GFN1-xTB (tight binding) predicts that Ge5C3 [P3m1, no. 156] has a volume per atom of 16.0 Å³ per atom.
DFT (PBE) predicts that ordered Sc0.4In0.2Al0.2Ga0.2N [Cm, no. 8] (under biaxial strain of -1.5% in the (001) plane) has a volume per atom of 10.8 Å³ per atom.
Experimentally, ZrSiO4 (I41/amd) has a volume of 10.94 Å³/atom (diffraction). SevenNet-l3i5 (machine-learned potential) gives ZrSiO4 [P-3m1] a volume per atom of 23.0 Å³ per atom.
GFN1-xTB (tight binding) gives ordered Sn0.125Si0.875 [Amm2, no. 38] a volume per atom of 23.0 Å³ per atom.
DFT (PBE) predicts that Cu4In3Sn [Pmm2, no. 25] (+2% strain applied along the [100] axis) has a volume per atom of 18.5 Å³ per atom.
DFT (LDA) gives CdSnSbBi [Pmm2, no. 25] (remark: doubtful: it relaxed to a cell whose proportions differ from the given one's by over 8%) a volume per atom of 27.3 Å³ per atom.
PBE+U predicts that Sr4ZrMn3O12 [Cmmm] has a volume per atom of 12.5 Å³ per atom.
WC gives SnSi2O6 [C2, no. 5] (pressurized to 3 GPa) a volume per atom of 12.5 Å³ per atom.
rev-vdW-DF2 gives ordered W0.5Mo0.5Te2 [P-6m2, no. 187] a volume per atom of 25.4 Å³ per atom.
In the lab, unstrained Al2O3 (R-3c) shows a volume of 8.47 Å³/atom (300 K, diffraction). DFT (PBE) gives Al2O3 [R3m, no. 160] (+1.6% strain applied along the [0001] axis) a volume per atom of 9.4 Å³ per atom.
As measured, PbHfO3 (Pbam) has a volume of 14.10 Å³/atom (100 K, diffraction). DFT (r2SCAN) predicts that PbHfO3 [P4mm, no. 99] has a volume per atom of 14.1 Å³ per atom.
When unstrained PAsO4 (Pnma) is measured, the volume is 12.71 Å³/atom (diffraction). PET-MAD-S 1.6+D3(BJ) (machine-learned potential) gives PAsO4 [Pnma, no. 62] (under biaxial strain of -1% in the (100) plane) a volume per atom of 12.3 Å³ per atom.
DFT (PBE) gives Sc2PBr2Cl [Pmmm, no. 47] a volume per atom of 24.9 Å³ per atom.
MACE-MPA-0 (machine-learned potential) predicts that ordered Hf0.5Ti0.5NbO4 [I-42m, no. 121] has a volume per atom of 11.0 Å³ per atom.
DFT (r2SCAN) gives Li5NCl2 [R-3m, no. 166] a volume per atom of 13.5 Å³ per atom.
PET-OMat-S (machine-learned potential) gives Li2VSe2 [Fmm2, no. 42] a volume per atom of 20.7 Å³ per atom.
GFN1-xTB (tight binding) predicts that ordered MoS0.25Se1.5Te0.25 [Pm, no. 6] (+3% strain applied along the [010] axis) (remark: doubtful: it relaxed to a cell whose proportions differ from the given one's by over 8%) has a volume per atom of 20.2 Å³ per atom.
MACE-MPA-0+D3(BJ) (machine-learned potential) gives KScSn2O6 [Amm2, no. 38] a volume per atom of 13.6 Å³ per atom.
DFT (r2SCAN) gives CdGeAs2 [Aem2, no. 39] (under biaxial strain of +0.8% in the (100) plane) a volume per atom of 25.8 Å³ per atom.
Experiment gives TlInS2 (R-3m) a volume of 23.39 Å³/atom (diffraction). RPBE gives TlInS2 [R-3m, no. 166] a volume per atom of 25.9 Å³ per atom.
PET-MAD-S 1.6 (machine-learned potential) gives La2OSe2 [P21/c, no. 14] (under biaxial strain of +0.8% in the (001) plane) a volume per atom of 24.8 Å³ per atom.
GFN1-xTB (tight binding) predicts that HfTi6N7 [I4/mmm, no. 139] (under biaxial strain of +1% in the (001) plane) has a volume per atom of 9.4 Å³ per atom.
MACE-MPA-0 (machine-learned potential) gives WTiO4 [P21/c, no. 14] a volume per atom of 11.5 Å³ per atom.
Tersoff (force field) predicts that zinc-blende SiGe [F-43m] (+1.2% biaxial strain in the (110) plane) has a volume per atom of 21.6 Å³ per atom.
DFT (PBEsol) gives ordered Ge0.25Si0.75 [C2/m, no. 12] (pressurized to 4 GPa) a volume per atom of 19.9 Å³ per atom.
PET-OMat-S (machine-learned potential) predicts that ordered Ge0.5Si0.5O2 [C2, no. 5] has a volume per atom of 16.3 Å³ per atom.
DFT (PBE) predicts that Pb3ZnSe4 [R-3m] has a volume per atom of 27.1 Å³ per atom.
DFT (PBEsol) predicts that infinite-layer CaCoO2 [P4/mmm, no. 123] has a volume per atom of 11.1 Å³ per atom.
AM05 predicts that SrMg2N2 [P4mm] has a volume per atom of 16.5 Å³ per atom.
DFT (PBEsol) predicts that CdHgSe2 [Cm] has a volume per atom of 28.5 Å³ per atom.
In experiments on unstrained Si3N4 (P31c), the volume is 10.49 Å³/atom (diffraction). DFT (PBE) gives alpha-Si3N4 [P31c, no. 159] (under biaxial strain of -0.5% in the (0001) plane) a volume per atom of 10.6 Å³ per atom.
WC predicts that TiVCN [P4/mmm, no. 123] has a volume per atom of 9.2 Å³ per atom.